DFT results

Calculations on cubic GeMnO3 in Im-3 with DFT-r2SCAN yield a formation energy per atom of -1.75 eV atom⁻¹.
Calculations on monoclinic Li4S2Se in Cm with DFT-r2SCAN yield a formation energy per atom of -1.18 eV atom⁻¹.
Calculations on orthorhombic Cl2CrO in Immm with r2SCAN+U yield a formation energy per atom of -1.38 eV atom⁻¹.
Calculations on BiTe2 in C2/m with r2SCAN+rVV10 yield a formation energy per atom of -0.16 eV atom⁻¹.
With DFT-PBE, we obtain for CeNiAl4 in Cmcm a formation energy per atom of -0.53 eV atom⁻¹.
Calculations on monoclinic Br5Nb in C2/m with r2SCAN+rVV10 yield a formation energy per atom of -1.00 eV atom⁻¹. Measurements on Br5Nb (phase not stated) find a formation enthalpy of -133 kcal/mol (298 K).
With r2SCAN+rVV10, we obtain for monoclinic ClLuS in P21/c a formation energy per atom of -2.44 eV atom⁻¹.
With DFT-r2SCAN, we obtain for Gd3AgGa5 in P-62m a formation energy per atom of -0.64 eV atom⁻¹.
Calculations on tetragonal Co3FeHf2Si4 in P-4m2 with DFT-r2SCAN yield a formation energy per atom of -0.63 eV atom⁻¹.
With DFT-HSE06, we obtain for orthorhombic Ba2O5PtTi in Pmm2 a formation energy per atom of -2.53 eV atom⁻¹.
With r2SCAN+rVV10, we obtain for orthorhombic CrCsF2O in Cmcm a formation energy per atom of -2.70 eV atom⁻¹.
Calculations on hexagonal BaCa2O6 in P63/mcm with DFT-r2SCAN yield a formation energy per atom of -1.99 eV atom⁻¹.
Calculations on Bi2Se2ICl in P21/m with r2SCAN+D3 yield a formation energy per atom of -0.63 eV atom⁻¹.
Calculations on tetragonal CuKMnS2 in I-4m2 with DFT-PBE yield a formation energy per atom of -0.77 eV atom⁻¹.
Calculations on BaAg2SiTe4 in I222 with r2SCAN+rVV10 yield a formation energy per atom of -0.61 eV atom⁻¹.
Calculations on 2H delafossite AlAuO2 with DFT-r2SCAN yield a formation energy per atom of -2.09 eV atom⁻¹.
With DFT-r2SCAN, we obtain for tetragonal La2Sb in I4/mmm a formation energy per atom of -1.08 eV atom⁻¹. Experiment gives it a formation enthalpy of -293.8 kJ/mol (300 K, direct-reaction isoperibol calorimetry).
Calculations on monoclinic BeClF in P21/c with r2SCANh yield a formation energy per atom of -2.59 eV atom⁻¹.
Calculations on orthorhombic Cl3Ti in Cmmm with r2SCAN+U+rVV10 yield a formation energy per atom of -1.68 eV atom⁻¹. In experiments on Cl3Ti (BiI3 type, R-3), the formation enthalpy is -172.5 kcal/mol (298 K).
With DFT-r2SCAN, we obtain for cubic LaRhTe in F-43m a formation energy per atom of -1.27 eV atom⁻¹.
With DFT-PBE, we obtain for tetragonal Nb4Ru in I4/m a formation energy per atom of -0.17 eV atom⁻¹.
Calculations on cubic antiperovskite CuMn3N with DFT-PBE yield a formation energy per atom of -0.14 eV atom⁻¹.
With DFT-HSE06, we obtain for monoclinic CuP2 in P21/c a formation energy per atom of -0.19 eV atom⁻¹. Experimentally, CuP2 (P21/c) has a formation enthalpy of -121 kJ/mol (298 K).
With DFT-r2SCAN, we obtain for monoclinic AsLi5Se4 in P21/m a formation energy per atom of -1.06 eV atom⁻¹.